Silicon substituting for indium in tetragonal MgLaZnIn2 (space group I-4m2, no. 119) (1/10 substitution) was studied in HSE06 hybrid DFT, where its average DOS within approximately ±0.4 eV of the Fermi level equals 0.260 states/eV per atom.
Within HISS, a neutral titanium-on-niobium antisite in trigonal Ti5NbC3N3 (space group P3m1, no. 156) (48 atoms per supercell) is found to have an average DOS within approximately ±0.4 eV of the Fermi level of 0.264 states/eV per atom.
Within DFT (PBEsol), a neutral zinc-site vacancy in cubic MnCoPtZn (space group F-43m, no. 216) (32 atoms per supercell) is found to have an average DOS within approximately ±0.4 eV of the Fermi level of 0.890 states/eV per atom, a spin polarization around the Fermi energy of 22.64 %, a net magnetic moment of the simulation cell (spin only) of 32.66 μB and a highest spin moment of any atom of 3.283 μB.
triclinic SrSbH (space group P1, no. 1) was studied in DFT (PBEsol), where its average DOS within approximately ±0.4 eV of the Fermi level equals 0.125 states/eV per atom.
trigonal GaBiSe2Te (space group P3m1, no. 156) was studied in r2SCAN-L, where its average DOS within approximately ±0.4 eV of the Fermi level equals 0.087 states/eV per atom.
Indium substituting for magnesium in tetragonal Mg4YPt2 (space group P4_2/mnm, no. 136) (1/32 substitution) was studied in r2SCAN meta-GGA, where its average DOS within approximately ±0.4 eV of the Fermi level equals 0.490 states/eV per atom.
rhombohedral Zr2AlN (space group R-3m, no. 166) was studied in optB88-vdW, where its average DOS within approximately ±0.4 eV of the Fermi level equals 0.391 states/eV per atom.
Within SOGGA11, a neutral N vacancy (site 1 of 2) in Hf2TiMo3N6 (space group P1) (36-atom cell) is found to have an average DOS within approximately ±0.4 eV of the Fermi level of 0.359 states/eV per atom.
Within MGGAC, orthorhombic LaFeO3 (space group Pnma, no. 62) is found to have an average DOS within approximately ±0.4 eV of the Fermi level of 0.267 states/eV per atom, a spin polarization around the Fermi energy of -29.99 % and a highest spin moment of any atom of 3.922 μB. Experiment gives it an ordered moment of 4.6 μB (orthorhombic perovskite, for Fe).
Lithium substituting for copper (site 1 of 2) in orthorhombic Sr2Cu3O5 (space group Cmmm, no. 65) (1/12 substitution) was studied in r2SCAN meta-GGA, where its average DOS within approximately ±0.4 eV of the Fermi level equals 0.230 states/eV per atom.
A neutral N vacancy (site 1 of 3) in Hf5ZrC3N3 (space group P3m1) (36-atom cell) was studied in r2SCAN meta-GGA, where its average DOS within approximately ±0.4 eV of the Fermi level equals 0.227 states/eV per atom.
A neutral nickel-site vacancy in cubic NbNiSn (space group F-43m, no. 216) (24 atoms per supercell) was studied in HSE06 hybrid DFT, where its average DOS within approximately ±0.4 eV of the Fermi level equals 0.425 states/eV per atom.
Sn substituting for Ge in HfPdGe (space group P63mc) (1 in 12) was studied in BEEF-vdW, where its average DOS within approximately ±0.4 eV of the Fermi level equals 0.287 states/eV per atom.
Within HSE06 hybrid DFT, germanium substituting for antimony in hexagonal Ti2PSb (space group P6_3/mmc, no. 194) (1/8 substitution) is found to have an average DOS within approximately ±0.4 eV of the Fermi level of 0.363 states/eV per atom.
A neutral Sn vacancy (next to 4 Sn) in Sn3Si5 (space group P3m1) (32-atom cell) was studied in DFT (PBEsol) (remark: doubtful), where its average DOS within approximately ±0.4 eV of the Fermi level equals 0.226 states/eV per atom.
Iron substituting for aluminum (site 2 of 2) in D022 NbAl3 (1/27 substitution) was studied in DFT-LDA, where its average DOS within approximately ±0.4 eV of the Fermi level equals 0.317 states/eV per atom, its spin polarization around the Fermi energy equals -20.05 %, its net magnetic moment of the simulation cell (spin only) equals 3.657 μB and its highest spin moment of any atom equals 2.442 μB.